Simulation summary

Within GFN1-xTB (tight binding), CSi7 (Amm2, #38) ([010] axis strained uniaxially by +0.5%) is found to have a mean atomic volume of 19.1 Å^3/atom.
Within DFT-PBEsol, CoMoSi4 (R-3m, #166) is found to have a theoretical density of 5.293 g/cm³, a mean NN distance of 2.305 Å, a unit cell dimension a of 3.617 Å, a lattice constant c of 22.20 Å and a mean bond length between the Mo site and its 8 nearest neighbours of 2.607 Å.
HgCdCe2O6 (R32, #155) (biaxially strained by +3.6% in the (11-20) plane) was studied in DFT-PBEsol, where its unit cell dimension a equals 5.935 Å, its lattice constant c equals 15.91 Å, its theoretical density equals 7.368 g/cm³, its mean NN distance equals 2.181 Å, its shortest O–neighbor distance in the first coordination shell equals 2.150 Å and its longest center-to-vertex distance in the O coordination polyhedron equals 2.299 Å.
Within DFT (LDA), AgSe (F-43m, #216) is found to have a formation enthalpy of 0.14 eV/atom.
Within AM05, TiZrBa2O6 (P4/mmm, #123) ([001] axis strained uniaxially by -1.6%) is found to have a calculated smallest direct gap of 2.285 eV.
IrMnCaP2 (I-4m2, #119) was studied in AM05, where its calculated energy gap equals 0.00 eV.
Experimentally, GeSe (Pnma) has a volume of 22.91 Å³/atom (diffraction). Within DFT-PBEsol, rock-salt GeSe (Fm-3m) is found to have a mean atomic volume of 21.4 Å^3/atom.
Within SevenNet-0 (machine-learned potential), Mo3NaSe3 (P63/m, #176) (biaxially strained by -1.5% in the (11-20) plane) is found to have a mean atomic volume of 21.4 Å^3/atom.
Within DFT-r2SCAN, Y5Si3C (P63/mcm, #193) (remark: doubtful: the average over energy may be far from the value at the Fermi level itself, and can even change the other way) is found to have a D(E) averaged from about 0.4 eV below to about 0.4 eV above EF of 0.488 states/eV per atom.
ZrSi3O8 (P-4m2, #115) ((001) plane strained biaxially by +3%, remaining dimensions unchanged) was studied in DFT-PBEsol, where its electron effective mass m* equals 0.72 m_0.
Within PBEsol+D3, In3GaTe4 (P3m1) is found to have a lowest optical phonon frequency at Γ (imaginary shown as negative) of 17.48 cm^-1.
In the lab, Ag (Fm-3m) shows a longitudinal speed of sound of 3.65 km/s (polycrystal, 295 K), a transverse speed of sound of 1.61 km/s (polycrystal, 295 K) and a Debye temperature of 215 K (representative value). Within GFN1-xTB (tight binding), 3C-silver is found to have a vL (polycrystal) of 3.867 km s⁻¹, a transverse acoustic velocity vT in polycrystalline form of 1.523 km s⁻¹ and a θD^el of 192.9 K.
Within DFT-PBE, GaLuO3 (P63/mmc, #194) ([0001]–[11-20] shear strain: +1.5%) is found to have a hole effective mass (harmonic mean over directions) of 1.180 m_0, an E(ε) − E(0) of 0.899 meV per atom and a shear stress τ of 1.551 GPa.
Within PBE+D3(BJ), SnPtS4 (P3m1) is found to have an εs of 15.0.
Within SevenNet-0 (machine-learned potential), InCd2ScO5 (P63/mmc, #194) is found to have a mean atomic volume of 14.9 Å^3/atom.
A sheet of MoTe2 was studied in PW91, where its calculated smallest direct gap equals 1.241 eV.